r2SCAN run on sillenite PbBi12O20 finished: density-of-states mass of the electrons = 5.55 mₑ, electron mass in the lightest direction = 5.53 mₑ, electron mass in the heaviest direction = 5.53 mₑ, electrons' distance to the next band at their edge = 1.59 eV, density-of-states mass of the holes = 2.54 mₑ, hole mass in the lightest direction = 1.31 mₑ
r2SCAN run on AlB2-type LuB2 (P6/mmm) finished: density = 9.72 g/cm³, energy above competing phases = -158 meV/atom, cohesive energy = 6.30 eV/atom, states at Fermi level = 0.26 per eV per atom; vs measured: density 9.656 g/cm³ (X-ray density)
optB86b-vdW run on CaSb2S4 (R-3m) finished: volume = 24.1 Å³/atom
r2SCAN run on Sr2HfSnO6 (R-3) finished: volume = 13.5 Å³/atom
PBEsol run on Sr3RhSi (P4/nmm), wavelength: 633, thickness: 10 finished: yellowness b* = 18, chroma C* = 18, share of sunlight that a flat surface absorbs = 42 %, transmittance of daylight through a film 10 nm thick = 51 %, width of the hyperbolic range of photon energy = 0.00 eV, contrast of the reflectance between polarisations at 633 nm = 3 points
r2SCAN run on ScVNi6 (P63/mmc) (remark: the magnetic order is undecided) finished: largest atomic moment = 0.21 μB, magnetisation = 0.02 T, size of the spin polarisation at Fermi level = 69 %, lead of parallel spins over the best other order = 3 meV per magnetic atom
r2SCAN+rVV10 run on ε-InSe finished: net magnetic moment = 0.00 μB/atom
r2SCAN run on LiGe2 (Cmcm) finished: share of sunlight that a flat surface absorbs = 30 %, plasmonic quality −ε1/ε2 at 300 nm = 0.98, reflectance at 300 nm = 68 %, transmittance of daylight through a film 10 nm thick = 12 %, contrast of the reflectance between polarisations at 300 nm = 5 points, ratio of the second-greatest to the greatest of the three principal plasma energies = 0.72
r2SCAN run on AlSiS4 (I-4) finished: volume = 22.3 Å³/atom
r2SCAN+rVV10, without spin-orbit coupling run on K2TeO3 (P-3) finished: mean electron effective mass = 1.24 m_e
PBEsol with the coupling to phonons run on PaGa3 (Pm-3m) finished: Sommerfeld coefficient γ = 15.47 mJ/(mol K²)
r2SCAN run on ScPd5H4 (Cmmm) finished: density = 9.33 g/cm³, energy above competing phases = 13 meV/atom, cohesive energy = 3.78 eV/atom, states at Fermi level = 0.22 per eV per atom
r2SCAN run on Pt3Ga5Si (P3m1) finished: net magnetic moment = 0.00 μB/atom
r2SCAN+rVV10 run on rock-salt SnSb finished: net magnetic moment = 0.00 μB/atom
rev-vdW-DF2 run on TaSeS (R3m) finished: density = 7.85 g/cm³, energy above competing phases = 2 meV/atom, states at Fermi level = 0.88 per eV per atom
PBE run on SnNbS2 (R-3m), wavelength: 633, thickness: 10 finished: least plasma energy over polarisations = 1.91 eV, reflectance at 633 nm = 62 %, plasmonic quality −ε1/ε2 at 633 nm = 0.71, lightness L* = 81, redness a* = -2, yellowness b* = 11
a learned potential, quasi-harmonic to first order, on a structure that the potential relaxed and DFT didn't run on CaEr2Hg6 (P6/mmm) finished: mean linear thermal expansion at 300 K by a learned potential = 21.9 10⁻⁶/K, mean Grüneisen parameter at 300 K by a learned potential = 2.47, thermal pressure coefficient at 300 K by a learned potential = 4.37 MPa/K, thermal expansion along a at 300 K by a learned potential = 7.0 10⁻⁶/K, thermal expansion along b at 300 K by a learned potential = 7.0 10⁻⁶/K, thermal expansion along c at 300 K by a learned potential = 51.8 10⁻⁶/K
r2SCAN+U run on FeRhO3 (R-3) finished: holes' least distance to the next band, among the states near their edge = 0.00 eV, hole mass in the lightest direction = 5.09 mₑ, hole mass in the heaviest direction = 6.58 mₑ, holes' distance to the next band at their edge = 0.05 eV, distance from the electrons' edge to the other spin's = 0.00 eV, distance from the holes' edge to the other spin's = 0.00 eV
r2SCAN run on Ag3PS4 (Cm) finished: net magnetic moment = 0.00 μB/atom
r2SCAN, of the electrons alone, at long wavelengths run on Ca7Mg5Te4O24 (P-4) finished: refractive index = 1.852, birefringence = 0.001
r2SCAN+D4 run on Bi4Cd2O7I2 (P21) finished: lowest optical vibration at Γ = 14 cm⁻¹, highest vibration at Γ, with the longitudinal shift = 560 cm⁻¹, least principal static permittivity = 13.61
r2SCAN+rVV10 run on RbAlSiTe4 (Ama2) finished: net magnetic moment = 0.00 μB/atom
Boltzmann equation in r2SCAN run on BeH2 (I-42d), temperature: 300 finished: mean lattice thermal conductivity in r2SCAN at 300 K = 22.5 W/(m K), lattice thermal conductivity in its worst direction at 300 K by the Boltzmann equation in r2SCAN = 20.72 W/(m K), ratio of the best direction's lattice thermal conductivity to the worst's at 300 K by the Boltzmann equation in r2SCAN = 1.13, mean width of the phonons, as a share of their frequency, at 300 K by the Boltzmann equation in r2SCAN = 3.1 %, share of the lattice thermal conductivity that is tunnelling between modes at 300 K by the Boltzmann equation in r2SCAN = 2 %
r2SCAN run on CsXeF7 (P213) finished: net magnetic moment = 0.00 μB/atom
r2SCAN, from the optical spectrum run on MgGeAs (Cmcm) finished: plasma energy of the free electrons = 4.27 eV
r2SCAN+rVV10 run on RbRa4BaAg2 (P4/mmm) finished: largest atomic moment = 0.09 μB, magnetisation = 0.01 T, size of the spin polarisation at Fermi level = 13 %
PET-MAD run on ScRu3C (Pm-3m), temperature: 1600 finished: mean linear thermal expansion from 300 K to 1600 K in dynamics under a universal potential = 8.9 10⁻⁶/K, largest less least expansion among the cell's axes, from 300 K to 1600 K, in dynamics under a universal potential = 0.0 10⁻⁶/K
HSE06 run on PTeBr9 (Ima2) finished: calculated band gap = 2.14 eV
derived from perturbation theory for the dielectric response (r2SCAN) run on TlVO3 (Cm) finished: largest principal refractive index = 2.63, largest principal Born charge of V = 7.59 e
r2SCAN run on o-CsCu5S3 finished: net magnetic moment = 0.00 μB/atom
r2SCAN run on farringtonite Mg3(PO4)2 (P21/c) finished: volume = 12.2 Å³/atom; vs measured: volume 12.18 Å³/atom (diffraction)
r2SCAN run on CdRh2O4 (Fd-3m) finished: electronic permittivity by r2SCAN = 7.52